Task: estimate the r2SCAN result for TiAgLiK2S4 (P1, #1).
Answer: volume per atom 24.7 Å3/atom

Task: estimate the SOGGA result for the (11-20) face of Ti2HfC2 (R-3m, #166) (film thickness 9.4 Å) (remark: doubtful: it includes the strain energy of another functional's geometry).
Answer: surface energy per unit area 3.13 J m-2

Q: What does r2SCAN give for CuLu3O6 (P-1, #2)?
A: The volume per atom is 12.3 Å3/atom.

Task: estimate the HISS result for the (11-20) face of SnCdPb2Te4 (R3m, #160) (film thickness 6.7 Å) (remark: doubtful: it includes the strain energy of another functional's geometry).
Answer: surface energy per unit area 0.35 J m-2

Task: estimate the r2SCAN result for the (001) surface of ScAu4 (I4/m) (6.0 Å film) (remark: doubtful).
Answer: density of states within about 0.2 eV of the Fermi energy 0.409 states/eV per atom

Task: estimate the r²SCAN+SOC result for Cd substituting for Mg in MgAuBiTe3 (P21/m) (1 in 4) (remark: doubtful: it includes the strain energy of another functional's geometry).
Answer: substitution energy 0.94 eV

Q: What does PET-OMAD-S (machine-learned potential) give for In2Ga2Al3N7 (Cm)?
A: The polycrystalline longitudinal sound velocity is 7.248 km/s, the speed of sound (shear waves, polycrystal) is 3.969 km/s and the Debye temperature (elastic) is 575.2 K.

Q: What does HSE06 give for the (010) face of Al2Ba3Ge4 (C2/m, #12) (film thickness 8.7 Å) (remark: doubtful)?
A: The EA is 2.94 eV.

Q: What does r2SCAN give for Mn4AlFeCo2C8 (C2) (remark: doubtful)?
A: The volume per atom is 10.3 Å3/atom.

Q: What does SOGGA11 give for SnSr2O4 (P42/ncm, #138)?
A: The theoretical widest gap in the density of states around E_F is 3.252 eV and the theoretical E_gap (HOMO-LUMO) is 3.252 eV.
In the lab, SnSr2O4 (Cmce) shows an optical gap of 4.6 eV (roughly, at an unstated temperature, by optical absorption).

Task: estimate the SG4 result for the (100) face of Cu3Ir (P4/nmm, #129) (film thickness 5.4 Å).
Answer: density of states within about 0.2 eV of the Fermi energy 0.802 states/eV per atom

Task: estimate the SevenNet-0 (machine-learned potential) result for Pt16Ni2Nb9 (C2/m, #12) (intermediate pair).
Answer: E(pair) − E(isolated defects) -0.022 eV

Q: What does PBEsol give for In2Ni5Cu (Amm2, #38)?
A: The volume per atom is 12.6 Å3/atom.

Task: estimate the r2SCAN result for Ga3Fe5 (Cmmm, #65).
Answer: density of states within about 0.4 eV of the Fermi energy 0.464 states/eV per atom, spin polarization near E_F -33.35 % and largest atomic spin magnetic moment 2.777 Bohr magnetons

Task: estimate the HSE06 result for Sn2HfSiO8 (Immm, #71).
Answer: theoretical band gap E_g 4.02 eV

Q: What does GAM give for Ga3Rh2Sr2 (C2/m, #12)?
A: The density of states within about 0.4 eV of the Fermi energy is 0.480 states/eV per atom.

Task: estimate the r2SCAN result for the (001) face of VLiSi2O6 clinopyroxene (C2/c, #15) (film thickness 9.9 Å).
Answer: average distance from each atom to its closest neighbor 1.667 Å, slab thickness d between the centres of the outermost atoms 9.046 Å and shortest interatomic distance 1.562 Å

Q: What does HSE06 give for the N_i[0] defect in Co2CaSiGe (I4mm, #107) (25-atom supercell)?
A: The density of states within about 0.4 eV of the Fermi energy is 0.246 states/eV per atom.

Task: estimate the LDA result for Ca5Mg3C16 (Fmmm) (remark: doubtful: it includes the strain energy of another functional's geometry).
Answer: ΔH_f 0.32 eV per atom

Task: estimate the HSE06 result for the (100) surface of BaRu2BP (I4mm) (8.0 Å film) (remark: doubtful: it includes the strain energy of another functional's geometry).
Answer: surface energy per unit area 1.73 J m-2

Q: What does LDA give for the (100) face of CuZrSi2 (P4/nmm, #129) (film thickness 5.5 Å) (remark: doubtful: it includes the strain energy of another functional's geometry)?
A: The surface energy per unit area is 2.23 J m-2.

Q: What does r2SCAN give for the Al_Ir[0] defect in AlRhIrMg (F-43m, #216) (32-atom supercell)?
A: The avg. 1NN radial relaxation around the defect (+ outward, − inward) is 0.096 Å and the maximum host-atom displacement is 0.118 Å.

Q: What does HSE06 give for the (100) face of Rh5Ti (Cmmm, #65) (film thickness 7.6 Å)?
A: The theoretical band gap E_g is 0.00 eV.

Task: estimate the r2SCAN result for the (100) face of Bi2Mg4N (I4/mmm, #139) (film thickness 4.3 Å).
Answer: average distance from each atom to its closest neighbor 2.390 Å, slab thickness d between the centres of the outermost atoms 2.959 Å and shortest interatomic distance 2.113 Å

Task: estimate the LDA result for the In_Mg defect in wolframite-type MoMgO4 (1 of 4 replaced) (remark: doubtful).
Answer: net spin magnetization integrated over the cell 0.167 Bohr magnetons and largest atomic spin magnetic moment 0.067 Bohr magnetons

Task: estimate the r2SCAN result for SnTi3 (I4/mmm, #139).
Answer: theoretical band gap E_g 0.00 eV

Task: estimate the r2SCAN result for the (010) face of NiPuC2 (Amm2, #38) (film thickness 6.8 Å) (remark: doubtful: the cell isn't fully relaxed).
Answer: magnetic moment per atom 1.43 μB per atom

Q: What does PBEsol give for the (010) surface of Hf5Ga (Cmmm) (19.6 Å film)?
A: The surface energy per unit area is 2.06 J m-2.

Task: estimate the mTASK result for In2S3 (Cm, #8) (remark: doubtful).
Answer: hole effective mass m_h* harmonically averaged over directions 1.060 m₀

Q: What does BEEF-vdW give for the V_N[0] defect (next to 3 Al) in Al3In3N4As2 (Cm, #8) (36-atom supercell)?
A: The density of states within about 0.4 eV of the Fermi energy is 0.197 states/eV per atom.

Task: estimate the r²SCAN+rVV10 result for the V_Te[0] defect (site 1 of 3) in TaZrSeTe3 (P3m1, #156) (24-atom supercell).
Answer: density of states within about 0.4 eV of the Fermi energy 0.336 states/eV per atom

Task: estimate the LDA result for the (100) face of ZnSrSb2 (I4/mmm, #139) (film thickness 10.9 Å).
Answer: work function φ 3.86 eV